DFT results

## SrCaAgP (F-43m)
PBEsol results
isotropic shear modulus μ (Hill approximation): 27.67 GPa
modulus of elasticity (Hill average): 69.73 GPa
elastic stiffness coefficient c11: 102.1 GPa
elastic stiffness coefficient c12: 21.59 GPa
elastic stiffness coefficient c44: 21.44 GPa
Voigt-Reuss-Hill Poisson ratio ν_VRH: 0.260

## Ti3Zn2Ga (P-3m1)
r²SCAN+SOC results
density of states N(E) averaged over approximately EF ± 0.2 eV: 0.806 states/eV per atom

## Ga2S2Te (I41md)
PET-OMAD-S (machine-learned potential) results
E_form: -0.6 eV atom⁻¹

## CaRu2Zn2B (P4/mmm)
PBEsol results
remark: without LO-TO splitting
maximum zone-center phonon frequency (no LO-TO splitting): 526 cm⁻¹

## WMoIrCo (Pmmm), biaxial ε∥ = +1.2%, (001) plane
PBEsol results
volume per atom: 14 Å^3/atom

## chalcopyrite CdSiP2, uniaxial strain ∥ [110]: +1.2%
LDA results
volume per atom: 21 Å^3/atom

## Ga2CS (I-42d), constrained to the Al2CS lattice
WC results
computed direct band gap: 1.597 eV

## MnFeB2 (Amm2), biaxial ε∥ = +1.5%, (001) plane
HSE06 results
density of states N(E) averaged over approximately EF ± 0.2 eV: 0.220 states/eV per atom
degree of spin polarisation around EF: -12.46 %
maximum site-projected spin moment: 3.133 μB
E(ε) − E(0): 5.477 meV atom⁻¹
average in-plane stress (σxx + σyy)/2 (tensile > 0): 6.668 GPa

## GeSi7 (P-4m2), uniaxial strain ∥ [001]: -3%
r2SCAN results
cell parameter a: 3.898 angstrom
c lattice constant: 10.59 angstrom
mass per unit volume: 2.777 g/cm^3
mean NN distance: 2.352 angstrom
shortest Ge nearest-neighbour distance: 2.378 angstrom
maximum distance from Ge to its first-shell neighbors: 2.378 angstrom

## InGaY4As6 (Cm)
HSE06 results
remark: doubtful: it includes the strain energy of another functional's geometry
E_form: -1.0 eV atom⁻¹

## fcc Pd, uniaxial strain ∥ [111]: -1.6%
PBEsol results
volume per atom: 14 Å^3/atom
lab value: unstrained Pd (Fm-3m): volume 14.71 Å³/atom (diffraction)

## Mg2ScWS3O3 (P1)
r²SCAN+D3(BJ)-ATM results
volume per atom: 16 Å^3/atom

## Ba3Sc2ZrO9 (P-3m1)
LDA results
remark: doubtful: it includes the strain energy of another functional's geometry
E_form: -3.6 eV atom⁻¹

## SrZrN2 (R-3m)
HSE06 results
cell parameter a: 3.363 angstrom
c lattice constant: 17.72 angstrom
mass per unit volume: 5.938 g/cm^3
mean NN distance: 2.361 angstrom
shortest Sr nearest-neighbour distance: 2.630 angstrom
maximum distance from Sr to its first-shell neighbors: 2.630 angstrom
lab value: a = 3.373, c = 17.676 Å (powder X-ray diffraction)

## SnHfO3 (R3m), biaxial ε∥ = -4.5%, (0001) plane
r2SCAN results
volume per atom: 14 Å^3/atom

## Sc2ZnC (P63/mmc)
LDA results
density of states N(E) averaged over approximately EF ± 0.2 eV: 0.977 states/eV per atom

## HfZr3B4 (Cm)
r2SCAN results
E_form: -0.7 eV atom⁻¹

## Nb2Au (I4/mcm)
PBEsol results
density of states N(E) averaged over approximately EF ± 0.2 eV: 0.913 states/eV per atom
isotropic shear modulus μ (Hill approximation): 78.77 GPa
modulus of elasticity (Hill average): 208.8 GPa
elastic stiffness coefficient c11: 289.2 GPa
elastic stiffness coefficient c12: 161.2 GPa
elastic stiffness coefficient c13: 143.3 GPa

## isoferroplatinum (FePt3), uniaxial strain ∥ [110]: +1.5%
PBEsol results
remark: not the ground state
net magnetic moment μ: 1.1 μ_B/atom
lab value: unstrained FePt3 (disordered, Fm-3m): saturation moment per atom 1 μB (disordered by plastic deformation, 24.9 at.% Fe)

## Cd2Zn2S3Se (R3m)
DD-r²SCANH results
computed direct band gap: 2.674 eV

## Ba2CaLaSb2 (P-4m2)
r²SCAN-L results
remark: doubtful: the average over energy may be far from the value at the Fermi level itself, and can even change the other way
density of states N(E) averaged over approximately EF ± 0.2 eV: 1.489 states/eV per atom

## HgYOSe (C2), constrained to the HgBiOSe lattice
PBEsol results
average high-frequency dielectric constant: 7.811
zero-frequency electronic refractive index (directional average): 2.795

## Sn7Se5Te2 (R-3m)
PBEsol results
remark: without LO-TO splitting
maximum zone-center phonon frequency (no LO-TO splitting): 153 cm⁻¹

## AgAl4 (R-3m), -1% uniaxial strain along [11-20]
HSE06 results
remark: without LO-TO splitting
maximum zone-center phonon frequency (no LO-TO splitting): 329 cm⁻¹

## hexagonal ZnTe (P63mc), biaxial ε∥ = +1.2%, (0001) plane
GW (G0W0 from r²SCAN) results
computed band gap: 2.4 eV
lab value: ZnTe (P63mc): band gap 2.3 eV (nanostructure, micro-photoluminescence of single nanowires at room temperature)

## Ti5Mo3 (Pmm2)
optB86b-vdW results
volume per atom: 16 Å^3/atom

## CsN3 (P4/mmm)
PBEsol results
remark: without LO-TO splitting
maximum zone-center phonon frequency (no LO-TO splitting): 2100 cm⁻¹
lab value: CsN3 (I4/mcm): highest zone-centre phonon 2022 cm⁻¹ (azide antisymmetric stretch (nu3), infrared active)

## Ga4NPAs2 (Pm)
HSE06 results
volume per atom: 19 Å^3/atom

## NaLiNi2O4 (P-1)
BEEF-vdW results
density of states N(E) averaged over approximately EF ± 0.4 eV: 0.251 states/eV per atom
degree of spin polarisation around EF: 74.77 %
maximum site-projected spin moment: 0.773 μB
formation energy referenced to the P21/c phases of NaNiO2 and LiNiO2: 18.65 meV atom⁻¹

## Li4HF3 (Pm-3m)
HSE06 results
computed direct band gap: 8.599 eV
directionally averaged hole effective mass (harmonic mean): 2.030 m0
isotropic shear modulus μ (Hill approximation): 48.75 GPa
modulus of elasticity (Hill average): 116.2 GPa
elastic stiffness coefficient c11: 108.6 GPa
elastic stiffness coefficient c12: 40.04 GPa

## RaMgPH (P3m1), biaxial ε∥ = +0.5%, (0001) plane
HSE06 results
computed direct band gap: 3.038 eV
E(ε) − E(0): 0.339 meV atom⁻¹
average in-plane stress (σxx + σyy)/2 (tensile > 0): 0.557 GPa

## HgCd2ZnTe4 (I-4)
r2SCAN results
remark: without LO-TO splitting
maximum zone-center phonon frequency (no LO-TO splitting): 168 cm⁻¹